Simulation summary

At the HSE06 level, Mg2SiO4 [Cmc21] (at 10 GPa) shows a computed minimum direct band gap of 7.335 eV. Measurements on Mg2SiO4 (forsterite, Pnma) at ambient pressure find an optical gap of 7.5 eV (single crystal, onset of absorption, possibly excitonic, band gap may be higher, optical transmission).
According to HSE06, Ba2AlNbO6 [No. 225] (under uniaxial strain of +2.4% in the [111] direction, other dimensions fixed) has a computed minimum direct band gap of 4.391 eV.
According to mTASK, AgAlSeTe [I212121] has a computed minimum direct band gap of 2.705 eV.
At the HSEsol level, Hg2Mn2S3Te [No. 6] (at the lattice parameters of Pb2Mn2S3Te) shows a computed minimum direct band gap of 0.754 eV and a largest atomic spin magnetic moment of 4.431 Bohr magnetons.
According to LAK, NaBa4B3N6 [No. 229] has a computed minimum direct band gap of 3.037 eV.
According to LDA, AgRhS2 [No. 160] has a computed minimum direct band gap of 0.554 eV.
At the HSE06+D3 level, CdAt2 [No. 166] (P = 1 GPa) shows a computed minimum direct band gap of 2.325 eV.
According to LDA, rutile GeO2 [P42/mnm] has a computed minimum direct band gap of 1.880 eV. Measurements on it find a band gap of 4.68 eV (rutile, 10 K, optical absorption).